First-principles data

elpasolite Cs₂NaBiF₆ (space group Fm3̄m, #225) was studied in HSE06, where its calculated largest energy gap near the Fermi level equals 6.475 eV and its calculated E_LUMO − E_HOMO equals 6.475 eV.
Within PBEsol+U, ilmenite-type CoMnO₃ is found to have a largest atomic spin magnetic moment of 3.057 μ_B.
Within r2SCAN, neutral Cu at an interstitial site (Cuᵢ) in MnIn₂SnO₆ (space group R3̄, #148) (30-atom supercell, referenced to the pure elements) (remark: not the ground state) is found to have a ΔE_f of 2.37 eV.
Within SevenNet-l3i5 (machine-learned potential), a neutral Co vacancy in MnCoGa2 (space group P4/mmm) (32-atom cell, from the pure elements) is found to have a ΔE_f of 0.45 eV.
Within HSE06, Mn substituting for Ru in Ta3Ru (space group Pm-3n) (1 in 8) is found to have a substitution energy of 3.37 eV.
Substitutional Si on the Ge site (SiGe) (next to 4 Ge and 4 Sn) in ordered Sn₀.₆Ge₀.₄ (space group Cm, #8) (Si doping level: 8.33%) was studied in PBEsol, where its density of states within about 0.4 eV of the Fermi energy equals 0.442 states/eV per atom.
Within PET-MAD-S 1.6 (machine-learned potential), MgAgCu₂ (space group I4/mmm, #139) is found to have a ΔE_f of -0.03 eV atom⁻¹.
A neutral Pd-on-Fe antisite defect (PdFe) in Fe₂Pd₆Au (space group Fmmm, #69) (27-atom supercell, referenced to the pure elements) was studied in PBEsol, where its ΔE_f equals 0.02 eV.
Within r2SCAN, a neutral Au vacancy (VAu) (10-fold site) in MgAu₅Bi (space group P4/mmm, #123) (28 atoms per supercell) is found to have a density of states within about 0.4 eV of the Fermi energy of 0.366 states/eV per atom.
A (0001) surface slab of Ru₄Co (slab thickness ca. 11 Å, Miller indices {111} in the underlying cubic lattice, Ir substitution at the outermost Ru positions) was studied in PBEsol+SOC, where its calculated band-gap energy equals 0.00 eV.
Within r2SCAN+D3(BJ)-ATM, the (112̄0) facet of VGe₂ (space group P6₂22, #180) (4.0 Å thick film) is found to have a vacuum work function of 4.56 eV.
ordered TiW₀.₅Mo₀.₅Te₄ (space group P6̄m2, #187) was studied in rVV10, where its unit cell dimension a equals 3.694 angstrom and its unit-cell parameter c equals 27.89 angstrom.
Substitutional Pt on the Co site (PtCo) in CoNi₂Ga₃ (space group P4/mmm, #123) (substitution level 1/4) was studied in MS-PBEl, where its density of states within about 0.4 eV of the Fermi energy equals 0.396 states/eV per atom, its spin polarization around the Fermi energy equals -7.36 %, its total spin magnetic moment of the cell equals 3.906 μ_B and its largest atomic spin magnetic moment equals 1.214 μ_B.
The (001) facet of ordered Mg₀.₅Zn₀.₅S (space group Pnma, #62) (20.6 Å thick film) was studied in HISS, where its E_vac − E_CBM equals 2.90 eV.
Within HSE06, FePd₄Co₃Pt (space group Cm, #8) (remark: doubtful: it includes the strain energy of another functional's geometry) is found to have an E_mix (ref. FePd₄Pt₄ and FePd₄Co₄, both C2/m) of -72.35 meV per atom.
Within PBEsol, the (100) surface of Pd4Au3In2 (space group C2/m) (8.3 Å film) is found to have a vacuum work function of 4.72 eV.
The (010) facet of PtNi₃Si₄ (space group P2₁/m, #11) (8.5 Å thick film) was studied in r2SCAN+rVV10, where its surface formation energy equals 2.10 J/m2.
Within r2SCAN, the (110) facet of IrCo₂Al (space group P4/mmm, #123) (9.2 Å thick film) is found to have a calculated band-gap energy of 0.00 eV.
Within r2SCAN, the (001) facet of RbSmC₂O₆ (space group C2/c, #15) (13.3 Å thick film) is found to have a largest atomic spin magnetic moment of 4.891 μ_B.
Within WC, Ba₃SrAg (space group Pm3̄m, #221) is found to have a ΔE_f of 0.09 eV atom⁻¹.
Within LDA, the (101̄0) facet of CsMgI₃ (space group P6₃/mmc, #194) (21.1 Å thick film) is found to have an E_vac − E_CBM of 2.32 eV.
Within HSEsol, the (101) facet of AuGaSe₂ (space group P4₂/m, #84) (4.4 Å thick film) is found to have an E_vac − E_CBM of 3.18 eV.
Substitutional Sn on the Ga site (SnGa) in CuCd₂GaS₄ (space group Cm, #8) (substitution level 1/4) was studied in LDA (remark: doubtful), where its total spin magnetic moment of the cell equals 0.258 μ_B and its largest atomic spin magnetic moment equals 0.065 μ_B.
AgSbS₂ (space group Pnma, #62) was studied in r2SCAN50+SOC, where its calculated largest energy gap near the Fermi level equals 4.088 eV and its calculated E_LUMO − E_HOMO equals 4.088 eV. Measurements on AgSbS2 (miargyrite, monoclinic, Cc) find a band gap of 1.72 eV (powder, diffuse reflectance spectroscopy).
Within PET-MAD-S 1.6 (machine-learned potential), substitutional Ba on the Ca site (BaCa) in CaMgNi₂In₄ (space group Amm2, #38) (substitution level 1/4) is found to have a substitution energy of 0.74 eV.
Substitutional P on the B site (PB) in Ta₂FeB₂ (space group P4/mbm, #127) (substitution level 1/12) was studied in r2SCAN, where its density of states within about 0.4 eV of the Fermi energy equals 0.302 states/eV per atom, its spin polarization around the Fermi energy equals 9.21 % and its largest atomic spin magnetic moment equals 2.135 μ_B.
A neutral In-on-Ga antisite (site 2 of 3) in In3Ga3As4Sb2 (space group Pm) (24-atom cell) was studied in HSEsol, where its calculated E_LUMO − E_HOMO equals 0.069 eV.
Within AM05, substitutional Pb on the In site (PbIn) in pyrochlore-type In₂Si₂O₇ (substitution level 1/8) (remark: doubtful: it includes the strain energy of another functional's geometry) is found to have a substitution energy of 2.64 eV.
Within optPBE-vdW, a (001) surface slab of RhPt₃In (approximately 8 Å in thickness, {110}-oriented in the parent tetragonal frame, cadmium in place of the outermost indium) is found to have a density of states within about 0.2 eV of the Fermi energy of 1.161 states/eV per atom.
Within r2SCAN, the (11-20) surface of Fe3Co3Ni (space group R3m) (4.9 Å film) is found to have a vacuum work function of 4.22 eV.
Within HSE06, substitutional Ni on the Zn site (NiZn) in spinel ZnGa₂O₄ (substitution level 1/4) is found to have a calculated E_LUMO − E_HOMO of 3.188 eV, a total spin magnetic moment of the cell of 2 μ_B and a largest atomic spin magnetic moment of 1.749 μ_B.
The (100) facet of Ir₈Pt (space group I4/mmm, #139) (4.1 Å thick film) was studied in r2SCAN, where its mean distance to the closest neighbouring atom equals 2.542 angstrom, its geometric slab thickness excluding atomic radii equals 2.513 angstrom and its minimum distance between any two atoms equals 2.468 angstrom.